crystal & symmetry & case & theory & remark & result & experimental value \\
\hline
Cs3Te2S & C2/m & - & HSE06 & - & calculated Eg^dir 1.85 eV; calculated SOC-corrected band gap 1.60 eV & - \\
Mo24AuSi7 & Im-3 & - & r²SCAN & - & bulk modulus B 265 GPa & - \\
(1 0 1) MgAg6Zn6 surface & Immm & - & r²SCAN & - & γ_surf 1.03 J m⁻² & - \\
VFeB & Pnma & elements: metals & r²SCAN & - & lowest antisite pair formation energy 1.33 eV & - \\
Ni5S8 & F-43m & - & GGA-PBEsol & - & magnetic moment per atom 0.00 μB per atom & - \\
Ca5MgO6 & C2/m & - & r²SCAN & - & volume 13.1 Å^3/atom & - \\
Ta8Nb8C6F & P3m1 & spin polarisation off & r²SCAN & - & E_form -0.47 eV atom⁻¹ & - \\
SiSe2 & P-3m1 & - & rev-vdW-DF2 & - & crystallographic density Dx 4.75 g/cm³; E_compound − E_competing phases 67 meV/atom & SiSe2 (phase not stated): density = 3.665 g/cm³ \\
LiSr3Zr4(AsO4)8 & P1 & - & r2SCANh & the magnetic order is undecided & maximum on-site magnetic moment 0.43 Bohr magnetons; saturation magnetic polarisation Js 0.02 T & - \\
EuNb8O14 & Pbam & - & r²SCAN & - & volume 12.3 Å^3/atom & - \\
Eu2IrH4 & I4/mmm & - & r²SCAN & - & shear modulus G 26 GPa; elastic modulus 67 GPa & - \\
Tl2CdGeTe4 & I-42m & - & HSE06 & - & calculated Eg^dir 0.76 eV & - \\
TiTa2Nb2 & I4/mmm & - & r²SCAN & - & E_form 0.05 eV atom⁻¹ & - \\
Zn3O(SO4)2 & P21/m & - & r2SCAN+rVV10 & - & volume 12.1 Å^3/atom & volume = 12.29 Å³/atom (diffraction) \\
MgZnO2 & Pmc21 & - & r²SCAN & - & volume 11.8 Å^3/atom & - \\
Ba2PdO3 & Immm & - & r²SCAN & - & elongation of the equilibrium crystal shape 1.06; Wulff shape flatness 1.503; percentage area of the main crystallographic form in the equilibrium habit 44 %; weighted surface energy of the Wulff shape 0.72 J m⁻²; E_f of a 5 nm nanoparticle -2.086 eV atom⁻¹; ECS sphericity 0.86 & - \\
Cu(IO3)2 (copper(II) iodate) & P21 & - & r2SCAN+U & - & calculated Eg^dir 2.26 eV; calculated SOC-corrected band gap 2.23 eV & - \\
Zr4GeTe5 & C2/m & - & r2SCAN+rVV10 & - & E_form -0.98 eV atom⁻¹ & - \\
Tb2Pt3Ge5 & Cmc21 & - & r2SCAN+rVV10 & - & volume 18.1 Å^3/atom & - \\
SrPd5 & P6/mmm & - & r2SCAN+rVV10 & - & E_form -0.36 eV atom⁻¹ & - \\
InRh2S4 & Fd-3m & neutral vacancy on the Rh sublattice (VRh), Rh-rich conditions & r²SCAN & - & formation enthalpy 1.07 eV & - \\
Rh3Ir & Pm-3m & - & r²SCAN & - & magnetic moment per atom 0.00 μB per atom & - \\
BaCdO2 & Pnma & - & HISS & - & calculated Eg (HISS) 2.93 eV; calculated Eg^dir − Eg (HISS) 0.13 eV & - \\
TiNbSbO6 & P-1 & - & HSE06 & - & calculated E_gap 3.46 eV & - \\
RbSr(CO3)F & P-6m2 & - & r²SCAN & - & E_form -2.60 eV atom⁻¹ & - \\
Cu5Au6 & I4/mmm & - & r²SCAN & - & shear modulus G 32 GPa; elastic modulus 89 GPa & - \\
HfWSi & Pnma & - & r²SCAN & - & magnetic moment per atom 0.00 μB per atom & - \\
(1 1 0) MnFe8 surface & I4/mmm & - & r²SCAN & - & γ_surf 2.31 J m⁻² & - \\
LiMg7 & P-6m2 & - & r²SCAN & - & volume 22.1 Å^3/atom & - \\
GeAs2 (germanium diarsenide) & Pbam & - & r2SCAN+D4 & - & E_form -0.06 eV atom⁻¹ & - \\
LiCaN & Pnma & neutral vacancy on the N sublattice (VN) & r²SCAN & unsure & M_tot(with vacancy) − M_tot(pristine) 0.00 Bohr magnetons & - \\
Rb3Ca2F7 & I4/mmm & - & r²SCAN & - & crystallographic density Dx 3.46 g/cm³; E_compound − E_competing phases 4 meV/atom; cohesion energy 4.62 eV atom⁻¹ & - \\